First-principles data

HISS run on tetragonal TaAs (space group #109), uniaxially strained by +1% along [001] finished: volume = 17.1 Å³/atom
DFT (PBEsol) run on Be4SeO7 (space group F-43m) finished: shear modulus (Hill average) = 120.4 GPa, Young's modulus (Hill average) = 298.3 GPa, elastic constant C11 = 290.9 GPa, elastic constant C12 = 139.9 GPa, elastic constant C44 = 164.6 GPa, Poisson's ratio (Hill average) = 0.239
CHGNet 0.3.0 (machine-learned potential) run on rhombohedral AlBP2 (space group #160) finished: volume = 15.6 Å³/atom
SCAN run on cubic InNiBi (space group #216) finished: volume = 21.4 Å³/atom
TM run on tetragonal Li3NbO4 (space group #139), ε_biax = -0.75% in the (110) plane finished: energy relative to the unstrained cell = 1.049 meV/atom, mean in-plane stress, positive in tension = -1.948 GPa
rev-vdW-DF2 run on rhombohedral HfS2 (space group #166) (remark: without LO-TO splitting) finished: highest zone-center phonon = 325 cm-1 [experiment: HfS2 (1T, P-3m1): highest zone-centre phonon = 340.2 cm⁻¹ (300 K, Raman scattering)]
DFT (PBEsol) run on YInV2O8 (space group I-4) finished: static dielectric constant = 19.1
HSE06 hybrid DFT run on tetragonal SrScAg5 (space group #119) finished: density of states within about 0.2 eV of the Fermi level = 0.404 states/eV per atom
r2SCAN meta-GGA run on wurtzite-derived Mg2PN3, +1% uniaxial deformation along [001], cell otherwise fixed finished: energy relative to the unstrained cell = 0.698 meV/atom, uniaxial stress, positive in tension = 2.062 GPa
DFT (PBEsol) run on orthorhombic PbS2 (space group #58) finished: volume = 27.3 Å³/atom
optB88-vdW run on orthorhombic Pd2B (space group #58) finished: lowest optical phonon at the zone centre (negative if imaginary) = 102.2 cm⁻¹
r2SCAN+D3(BJ) run on rhombohedral Zr3Te5Se (space group #146), at the lattice parameters of Pt3Te5Se (remark: without LO-TO splitting) finished: highest zone-center phonon = 246 cm-1
r2SCAN meta-GGA run on tetragonal FePd2Pt (space group #123) finished: density = 13.30 g/cm³, mean distance to the nearest neighbour = 2.720 Å, mean distance from Pt to its 12 nearest neighbours = 2.736 Å, mean distance from Pd to its 12 nearest neighbours = 2.736 Å
DFT (PBEsol) run on trigonal Ga3Al3P2Sb4 (space group #156), uniaxially strained by -0.75% along [11-20] finished: volume = 25.7 Å³/atom
r2SCAN meta-GGA run on tetragonal Pd5CdAs (space group #123) finished: resistivity from phonons at 300 K (in the basal plane) = 9.039 μΩ cm, resistivity from phonons at 300 K (along c) = 7.749 μΩ cm, electron-phonon coupling constant λ = 0.169, electrons' mean free path at 300 K = 18.80 nm
r2SCAN meta-GGA run on cubic Ca3MgO (space group #221), at the lattice parameters of Ba3MgO finished: mean distance to the nearest neighbour = 3.029 Å, mean distance from the Ca site to its 2 nearest neighbours = 2.797 Å